DFT results

LaBi2 (Cmce) by PET-MAD-S 1.6 (machine-learned potential) -> heat of formation -0.9 eV atom⁻¹
Rb6ScAlO6 (Cm) by LDA (remark: doubtful: it includes the strain energy of another functional's geometry) -> heat of formation -2.2 eV atom⁻¹
Au3In3Sb2 (Pmm2) by PBEsol (remark: doubtful: it includes the strain energy of another functional's geometry) -> heat of formation 0.0 eV atom⁻¹
InGa2Al3N6 (P3m1) by r²SCAN -> heat of formation -1.0 eV atom⁻¹
Th2In (I4/mcm) by PET-OMat-S (machine-learned potential) -> heat of formation -0.2 eV atom⁻¹
NaBiHf2O6 (Fm-3m) by r²SCAN -> heat of formation -2.8 eV atom⁻¹
KCaWNbO6 (F-43m) by r²SCAN -> heat of formation -2.7 eV atom⁻¹
Ag2SnMn3O8 (Cmc2_1) by PBE+U -> heat of formation -1.5 eV atom⁻¹
InLiMn2O4 (Pmm2) by PBE (remark: doubtful: it includes the strain energy of another functional's geometry) -> heat of formation -1.5 eV atom⁻¹
Mg2MnB6 (C2/m) by PBEsol (remark: doubtful: it includes the strain energy of another functional's geometry) -> heat of formation -0.1 eV atom⁻¹
SrCaZr2O6 (P4/mmm) by PBE (remark: doubtful: it includes the strain energy of another functional's geometry) -> heat of formation -3.3 eV atom⁻¹
L12 TiAl3 (Pm-3m) by r²SCAN -> heat of formation -0.4 eV atom⁻¹; vs experiment: TiAl3 (I4/mmm): formation enthalpy = -147.7 kJ/mol, or -0.3827 eV/atom (298 K, direct reaction calorimetry)